According to B3PW91, ordered Ge₀.₇₅Si₀.₂₅ [P3m1, trigonal] (-2.25% biaxial strain in the (0001) plane, other dimensions held) has a calculated bandgap of 1.13 eV.
According to WC, ordered AlP₀.₅Sb₀.₅ [P4/mmm, tetragonal] (at 6 GPa) has a calculated bandgap of 0.00 eV.
At the GW (G0W0@LDA) level, hexagonal BN shows a calculated bandgap of 4.93 eV. Experimentally, it has a band gap of 6.0 eV (hexagonal, direct).
According to GW (G0W0@PBE), rhombohedral S₂W (-2% biaxial strain in the (10-10) plane) has a calculated bandgap of 1.23 eV. Experiment gives unstrained S2W (3R, R3m) an optical gap of 2.07 eV.
At the PBEsol level, O₈RuTiV₂ [Cm, monoclinic] shows a calculated bandgap of 0.00 eV.
At the HSE06@PBE level, GeMg₂N₄Sn [Pc, monoclinic] (+1.5% biaxial strain in the (100) plane) shows a calculated bandgap of 2.62 eV.
At the HSE06 level, CoSe₂ [Pa-3, cubic] (on the lattice of CoTe2) shows a calculated bandgap of 0.00 eV. When unstrained CoSe2 (pyrite, Pa-3) is measured, the band gap is 0 eV (a metal, no gap).
According to LDA, HgZn3S4 [P3m1] (+1.5% biaxial strain in the (0001) plane, other dimensions held) has a calculated bandgap of 0.57 eV.
At the TPSS level, GeSiW [I4mm, tetragonal] (-1% biaxial strain in the (001) plane) shows a calculated bandgap of 0.00 eV.
According to LDA, Cd₅Sn [R32, rhombohedral] (+2% biaxial strain in the (0001) plane, other dimensions held) has a calculated bandgap of 0.00 eV.
At the HSE06@PBE level, MgCdZn2O4 [Amm2] (+0.8% uniaxial strain along [010]) shows a calculated bandgap of 2.27 eV.
According to PBE0@PBE, AlGa₂InO₆ [R3, rhombohedral] (R3 order with 46% unlike pairs) has a calculated bandgap of 4.43 eV.
At the GW (G0W0@PBE) level, ZB InP shows a calculated bandgap of 0.90 eV. Experimentally, it has a band gap of 1.3 eV (300 K).
According to revPBE, AsNbP₃W [Cm, monoclinic] (+1.2% biaxial strain in the (001) plane) has a calculated bandgap of 0.00 eV.
According to r2SCAN+D4, Au₂Ga₂SSe₃ [P3m1, trigonal] has a calculated bandgap of 0.00 eV.
According to PW91, Hf₂O₆Zr [P-3m1, trigonal] has a calculated bandgap of 3.54 eV.
At the r2SCAN+rVV10 level, Ge2Sc2S5 [P-3m1] shows a calculated bandgap of 1.09 eV.
At the HSE06 level, ordered Zn₀.₅Cd₀.₅Te [R3m, rhombohedral] shows a calculated bandgap of 1.50 eV.
According to HSEsol, GaInO₆Sc₂ [R3, rhombohedral] (+4.5% shear strain between [0001] and [11-20]) has a calculated bandgap of 5.34 eV.
At the PBEsol level, AlC₂Ga₂ [I4/mmm, tetragonal] shows a calculated bandgap of 0.00 eV.
At the LDA level, CGe₃Si₄ [Pm, monoclinic] (+3.6% uniaxial strain along [001]) shows a calculated bandgap of 0.00 eV.
According to LDA, BiSbSe₃ [Pnma, orthorhombic] (-1% uniaxial strain along [010]) has a calculated bandgap of 0.79 eV.
According to mBJ, N₄NbO₄Ta₃ [Cm, monoclinic] (+3% biaxial strain in the (001) plane, other dimensions held) has a calculated bandgap of 2.68 eV.
At the HSEsol level, orthorhombic LaScO3 [Pnma] shows a calculated bandgap of 5.84 eV. In experiments on it, the band gap is 6.0 eV (onset of optical conductivity).
At the HSE06@PBE level, CsF₆HfRb [P3m1, trigonal] (+1% uniaxial strain along [11-20]) shows a calculated bandgap of 9.20 eV.
At the PBE level, AlAs₂Ga₃P₂ [Amm2, orthorhombic] (+2.4% uniaxial strain along [010], other dimensions held) shows a calculated bandgap of 0.80 eV.
At the GLLB-SC level, Cs₂Se₂Te [Cmc2₁, orthorhombic] (+1.6% uniaxial strain along [010], other dimensions held) shows a calculated bandgap of 1.82 eV.
According to GW (G0W0@PBEsol), rock salt MgSe [Fm-3m, cubic] has a calculated bandgap of 2.98 eV. Experiment gives MgSe (zinc blende, F-43m) a band gap of 4.05 eV (300 K).
According to PBE, La₄O₄S₃Te [Cm, monoclinic] has a calculated bandgap of 0.78 eV.
At the PBE level, wurtzite SeZn [P6₃mc, hexagonal] (+2.4% biaxial strain in the (10-10) plane, other dimensions held) shows a calculated bandgap of 0.92 eV. In the lab, unstrained SeZn (P63mc) shows a band gap of 2.87 eV (single crystal, 15 K, optical transmission).
At the PBE0@PBE level, orthorhombic tridymite (O₂Si) [C222₁, orthorhombic] (+0.5% uniaxial strain along [100]) shows a calculated bandgap of 8.09 eV. Experimentally, unstrained O2Si (amorphous, fused silica) has a band gap of 8.7 eV.
At the PBE level, GeO₄Pb [Pmn2₁, orthorhombic] (on the lattice of SnGeO4) shows a calculated bandgap of 0.65 eV.